{"formula": "InAl2P3", "sg": "Imm2", "case": "on the lattice of InAl2As3", "xc": "LDA", "calculated direct band gap [eV]": 1.033}
{"formula": "scandium orthoniobate (ScNbO4)", "sg": "P-4m2", "xc": "GW (G₀W₀@PBE)", "calculated direct band gap [eV]": 3.217, "expt.": "ScNbO4 (monoclinic wolframite-type, P2/c): band gap = 4.8 eV (powder, UV-vis diffuse reflectance)"}
{"formula": "lanthanum yttriate (LaYO3)", "sg": "P-3m1", "xc": "LDA", "calculated direct band gap [eV]": 3.792}
{"formula": "Mg3S2Te", "sg": "P3m1", "xc": "HSE06", "calculated direct band gap [eV]": 2.115}
{"formula": "PbHfO3", "sg": "Amm2", "case": "+2.4% biaxial strain in the (100) plane", "xc": "GLLB-SC", "calculated direct band gap [eV]": 5.037, "expt.": "unstrained PbHfO3 (perovskite, Pbam): band gap = 3.4 eV (optical measurement)"}
{"formula": "SnSb2Te4", "case": "freestanding sheet", "xc": "LDA", "calculated direct band gap [eV]": 0.763}
{"formula": "ordered AlAs0.5Sb0.5", "sg": "P3m1", "xc": "WC", "calculated direct band gap [eV]": 0.283}
{"formula": "K4PbCTe", "sg": "R3m", "xc": "HSE06@PBE", "calculated direct band gap [eV]": 1.659}
{"formula": "Mg2ZnO3", "sg": "P-3m1", "case": "-1.5% uniaxial strain along [0001]", "xc": "HSE06", "calculated direct band gap [eV]": 5.169}
{"formula": "gallium aluminum arsenide (Ga5AlAs6)", "sg": "Pm", "xc": "HSE06@PBE", "calculated direct band gap [eV]": 1.419}
{"formula": "ordered LiIn0.5Ga0.5O2", "sg": "C2/m", "xc": "vdW-DF", "calculated direct band gap [eV]": 3.288}
{"formula": "ScTlMo2O8", "sg": "P-3m1", "xc": "PBEsol", "calculated direct band gap [eV]": 3.498}